Simulation summary

According to r2SCAN, BaIrSiO<sub>6</sub> in No. 149 (+4.5% [0001]/[11-20] shear strain) has a total magnetic moment per atom of 0.33 μB per atom.

According to r2SCAN, Mn<sub>4</sub>Fe<sub>4</sub>Ni in No. 139 has a calculated energy band gap of 0.00 eV.

According to LAK, Sc<sub>2</sub>SiO<sub>5</sub> in No. 62 has an electron band mass of 1.75 m₀.

At the PET-OMat-S (machine-learned potential) level, CoSb2-type IrN<sub>2</sub> (+1% [010] uniaxial strain) shows a cell volume per atom of 9.4 Å3/atom.

At the GW (G0W0@r2SCAN) level, NaCl-type KBr (+3% [111] uniaxial strain) shows a calculated smallest direct gap of 7.300 eV. As measured, unstrained KBr (Fm-3m) has a band gap of 7.4 eV.

At the PBEsol level, Cs<sub>2</sub>MnF<sub>5</sub> in No. 123 (remark: not the ground state) shows a largest local magnetic moment (spin contribution) of 3.642 Bohr magnetons, a magnetocrystalline anisotropy energy E<sub>MCA</sub> (positive favors an easy axis) of 0.130 meV/atom, a K<sub>u</sub> of 0.986 MJ/m³ and an orbital part of the moment on the most strongly magnetic element of -0.032 Bohr magnetons.

According to SOGGA, Fe<sub>2</sub>GaC in No. 187 (remark: doubtful: it includes the strain energy of another functional's geometry) has a formation energy per atom of -0.13 eV/atom.

At the r2SCAN level, Cr<sub>3</sub>C<sub>2</sub> in No. 127 shows a lattice parameter a of 5.208 angstrom, a unit-cell parameter c of 3.097 angstrom, a density ρ of 7.117 g/cm3, a mean NN distance of 1.939 angstrom, a minimum first-shell coordination distance d<sub>min</sub> of Cr of 2.114 angstrom and a first-shell Cr bond distance (max.) of 2.202 angstrom. When Cr3C2 (orthorhombic, Pnma) is measured, the density is 6.68 g/cm³ (X-ray density).

According to r2SCAN+D3(BJ), C<sub>18</sub>H<sub>12</sub>Br<sub>4</sub> in No. 2 has a first-shell C bond distance (max.) of 1.442 angstrom.

According to PBEsol, CuPS<sub>3</sub> in No. 12 (C2/m ordered phase, 43% dissimilar pairs) has a cell volume per atom of 20.1 Å3/atom.

According to r2SCAN, LaLuO<sub>3</sub> in No. 13 has an electron band mass of 1.58 m₀.

According to r2SCAN, ScIn<sub>2</sub>SiTe<sub>2</sub> in No. 15 (under an applied pressure of 1 GPa) has a cell volume per atom of 26.2 Å3/atom.